DFT results

compound & space group & system & method & remark & result & experiment \\
\hline
Zn2LaBaSi2 & P-3m1 & - & SevenNet-l3i5 (machine-learned potential) & - & formation energy -0.6 eV/atom & - \\
Mg2Si2P3Sb & C2 & - & MS1 & doubtful & reciprocal of the direction-averaged inverse hole effective mass 0.358 m0 & - \\
PbSnTe2 & P4/mmm & - & hybrid DFT (HSE06) & - & PbTe–SnTe mixing energy (Fm-3m endmembers as reference) 6.751 meV atom⁻¹ & - \\
PtBa2Se & P4/mmm & - & PBEsol on HSE06 bands + spin-orbit coupling & doubtful & mean mobility of electrons over crystal directions at 300 K 46.04 cm2/V·s; basal-plane component of the electron mobility tensor at 300 K 66.46 cm2/V·s; μ_e along c at 300 K 5.204 cm2/V·s; p-type carrier mobility at 300 K (orientational average) 61.38 cm2/V·s; hole mobility within the (001) plane at 300 K 68.81 cm2/V·s; hole mobility parallel to c at T = 300 K 46.53 cm2/V·s & - \\
SnSiO4 & Cmmm & -4.5% (001) biaxial strain & rigid-ion Morse (force field) & - & atomic volume 10 Å3/atom & - \\
CsZnBiF6 & P312 & - & DFT (r2SCAN) & - & density 4.593 g/cc; mean NN distance 2.180 Å; lattice parameter a 5.852 Å; average distance from the Zn site to its 6 nearest neighbors 2.045 Å & - \\
LiGeAs & R3m & - & DFT (r2SCAN) & - & calculated band gap 0.0 eV & - \\
Sr2Sb2O2S3 & C2/m & -2.4% biaxial strain in the (001) plane & hybrid DFT (HSE06) & - & calculated band gap 1.7 eV & unstrained Sr2Sb2O2S3 (P21/c): band gap = 2.44 eV (powder, diffuse reflectance) \\
BaCaSe2 & P63/mmc & on the lattice of BaCaS2 & DFT (LDA) & - & lowest ω_opt(Γ) (< 0 if imaginary) 70.90 cm⁻¹ & - \\
Cd5S2Te3 & I-4m2 & - & DFT (LDA) & - & average electron effective mass 0.06 m0 & - \\
ZnMgO2 & P6_3mc & under 3 GPa pressure & hybrid DFT (HSE06) & - & calculated band gap 3.5 eV & ZnMgO2 (alloy, P63mc): band gap = 4.5 eV (film) \\
BiSnCu4 & F-43m & - & r²SCAN-L & - & density of electronic states g(E) within roughly 0.2 eV on either side of the Fermi level 0.334 states/eV per atom & - \\
Sc2SSe2 & C2/m & - & DD-RSH-CAM & - & calculated E_g (direct) 2.578 eV & - \\
AgTiHf2 & P4/mmm & - & PET-MAD-S 1.6 (machine-learned potential) & - & Voigt–Reuss–Hill shear modulus 36.43 GPa; VRH Young's modulus 98.07 GPa; second-order elastic constant C11 158.7 GPa; second-order elastic constant C12 58.99 GPa; second-order elastic constant C13 100.0 GPa; second-order elastic constant C33 120.0 GPa & - \\
GaIn2Ag3O6 & C2/m & - & hybrid DFT (HSE06) & - & maximum zone-centre vibrational frequency of the computational cell 636.3 cm⁻¹; AgInO2–AgGaO2 mixing energy (R-3m endmembers as reference) 13.93 meV atom⁻¹ & - \\
Ga2NbTa2 & P4/mbm & - & DFT (r2SCAN) & - & second-order elastic constant C33 290.0 GPa; second-order elastic constant C44 144.2 GPa; polycrystalline Poisson's ratio ν (Hill average) 0.253; longitudinal wave velocity of the polycrystalline aggregate 5.373 km/s; S-wave velocity of the polycrystalline material 3.090 km/s; Debye temperature from elastic constants 401.0 K & - \\